{"compound": "Si2GeC", "space_group": "P-4m2", "method": "GFN1-xTB (tight binding)", "DOS near E_F (about ±0.4 eV) [states/eV per atom]": 0.112, "isotropic shear modulus μ (Hill approximation) [GPa]": 65.97, "E_VRH [GPa]": 168.4, "Poisson's ratio from the Hill-averaged bulk and shear moduli": 0.276, "polycrystalline P-wave velocity [km s⁻¹]": 7.714, "isotropic aggregate V_S [km s⁻¹]": 4.290}
{"compound": "CsCl-type SmCd", "space_group": "Pm-3m", "method": "DFT (PBEsol)", "average volume per atom [Å3/atom]": 27.7, "experimental value": "volume = 26.81 Å³/atom (diffraction)"}
{"compound": "Ni₂CuSn", "space_group": "Cmcm", "method": "DFT (PBE)", "DOS near E_F (about ±0.2 eV) [states/eV per atom]": 0.557}
{"compound": "FeGa", "space_group": "Pm-3m", "system": "(110) surface, 8.1 Å film", "method": "DFT (r2SCAN)", "mean nearest-neighbour distance [Å]": 2.604, "distance between the top and bottom atomic planes of the slab [Å]": 7.252, "shortest interatomic distance [Å]": 2.595}